{"formula": "TiSiO4", "sg": "Cmmm", "case": "+0.8% biaxial strain in the (010) plane", "xc": "DFT (PBE)", "volume [Å³/atom]": 9.5}
{"formula": "BaSrTi2O6", "sg": "Cm", "case": "+0.8% biaxial strain in the (010) plane", "xc": "rigid-ion Morse (force field)", "remark": "doubtful", "volume [Å³/atom]": 12.6}
{"formula": "cubic Be", "sg": "No. 229", "xc": "PET-OMAD-S (machine-learned potential)", "volume [Å³/atom]": 7.8, "measured": "Be (P63/mmc): volume = 8.11 Å³/atom (diffraction)"}
{"formula": "orthorhombic LaY₂NbO₇", "sg": "No. 63", "xc": "MACE-MPA-0 (machine-learned potential)", "volume [Å³/atom]": 14.0}
{"formula": "rutile-type FeF₂", "case": "under uniaxial strain of -0.5% in the [001] direction", "xc": "SevenNet-0 (machine-learned potential)", "volume [Å³/atom]": 12.8, "measured": "unstrained FeF2 (P42/mnm): volume = 12.16 Å³/atom (diffraction)"}
{"formula": "lisitsynite (KBSi₂O₆)", "case": "under uniaxial strain of -1.5% in the [001] direction", "xc": "r2SCAN meta-GGA", "volume [Å³/atom]": 12.1, "measured": "unstrained KBSi2O6 (P212121): volume = 12.23 Å³/atom (diffraction)"}
{"formula": "hexagonal In₂SSe₂", "sg": "No. 187", "xc": "MACE-MPA-0 (machine-learned potential)", "volume [Å³/atom]": 27.1}
{"formula": "tetragonal MnPtPd₂Ni₄", "sg": "No. 99", "xc": "PET-OMat-S (machine-learned potential)", "volume [Å³/atom]": 12.9}
{"formula": "orthorhombic Y₂Ni₈GaAl", "sg": "No. 65", "case": "biaxially strained by +0.5% in the (010) plane", "xc": "DFT (PBEsol)", "volume [Å³/atom]": 13.7}
{"formula": "rutile WO₂", "xc": "r2SCAN meta-GGA", "volume [Å³/atom]": 11.0, "measured": "WO2 (P21/c): volume = 11.09 Å³/atom (diffraction)"}
{"formula": "wurtzite BP", "case": "under uniaxial strain of -3% in the [112̄0] direction", "xc": "MACE-MPA-0 (machine-learned potential)", "volume [Å³/atom]": 11.6, "measured": "unstrained BP (F-43m): volume = 11.77 Å³/atom (diffraction)"}
{"formula": "trigonal PdCu₅Sn₆", "sg": "No. 164", "xc": "PET-OMAD-S (machine-learned potential)", "volume [Å³/atom]": 18.5}
{"formula": "PtCoSi2", "sg": "Pmc21", "case": "+1.2% uniaxial strain along [100]", "xc": "DFT (PBE)", "volume [Å³/atom]": 13.5}
{"formula": "monoclinic PtPdGeSi", "sg": "No. 6", "xc": "PET-OMat-S (machine-learned potential)", "volume [Å³/atom]": 16.0}
{"formula": "hexagonal ZrCl₃", "sg": "No. 193", "case": "biaxially strained by +1% in the (112̄0) plane", "xc": "PBE+D3(BJ)", "volume [Å³/atom]": 26.5, "measured": "unstrained ZrCl3 (C2/m): volume = 40.84 Å³/atom (diffraction)"}
{"formula": "monoclinic Sc₂YAl₂N₅", "sg": "No. 12", "xc": "PET-MAD-S 1.6+D3(BJ) (machine-learned potential)", "volume [Å³/atom]": 10.7}
{"formula": "tetragonal Hg₅S₂Se₂Te", "sg": "No. 119", "case": "Imm2 ordering, 57% unlike pairs", "xc": "Stillinger-Weber (force field)", "volume [Å³/atom]": 27.9}
{"formula": "Ag2TiWO6", "sg": "R3", "xc": "PET-OMAD-S (machine-learned potential)", "volume [Å³/atom]": 11.4}
{"formula": "monoclinic Nb₄AsP₃", "sg": "No. 9", "case": "Cc ordering, 50% unlike pairs", "xc": "PET-MAD-S 1.6 (machine-learned potential)", "volume [Å³/atom]": 16.4}
{"formula": "orthorhombic W₃MoSe₈", "sg": "No. 25", "xc": "GFN1-xTB (tight binding)", "volume [Å³/atom]": 19.0}
{"formula": "NiPdSi2", "sg": "P21", "xc": "PET-OMat-S (machine-learned potential)", "volume [Å³/atom]": 13.0}
{"formula": "rhombohedral ScAl₅N₆", "sg": "No. 155", "xc": "PET-OMAD-S+D3(BJ) (machine-learned potential)", "volume [Å³/atom]": 10.1}
{"formula": "wurtzite SiGe", "sg": "No. 186", "xc": "PW91", "volume [Å³/atom]": 22.1}
{"formula": "monoclinic MgZnZr₂O₆", "sg": "No. 8", "xc": "rigid-ion Morse (force field)", "volume [Å³/atom]": 11.1}